Simulation summary

Compound & Symmetry & Theory & Remark & Total magnetic moment per atom [μB per atom] & experimental value \\
\hline
C15 LuFe₂ & Fd3̄m & r²SCAN+D4 & - & 1.2 & saturation moment per atom = 0.99 μB (C15) \\
CsCl-type HoRh & - & revPBE+D3 & 4f moments left out & 0.0 & - \\
Heusler Pd₂TiSn & Fm3̄m & optB86b-vdW & - & 0.0 & - \\
layered LiVO₂ & - & r²SCAN+D4 & in its own antiferromagnetic order & 0.0 & - \\
MnSO4 & Cmcm & r2SCAN meta-GGA & in its own antiferromagnetic order & 0.0 & - \\
hcp Ho & P63/mmc & revTPSS & 4f moments left out & 0.0 & saturation moment per atom = 10.34 μB (extrapolated to 0 K) \\
BaMnF4 & Cmc21 & revTPSS & in its own antiferromagnetic order & 0.0 & - \\
spinel iron chromite & - & vdW-DF3-opt2 & - & 0.1 & saturation moment per atom = 0.12 μB (spinel) \\
lithium iron phosphate (LiFePO₄) & Pnma & HSE06+D3 & D3 may have made this false; in its own antiferromagnetic order & 0.0 & saturation moment per atom = 0.6286 μB (orthorhombic olivine, single crystal, in a saturating field, 5 K, pulsed-field magnetization) \\
Ba₂GdInSe₅ & Cmc2₁ & DFT-LDA & in its own antiferromagnetic order & 0.0 & - \\
CrF2 & P21/c & PBE+D3 & D3 may have made this false; in its own antiferromagnetic order & 0.0 & - \\
A15 Nb₃Pb & - & rVV10 & - & 0.0 & - \\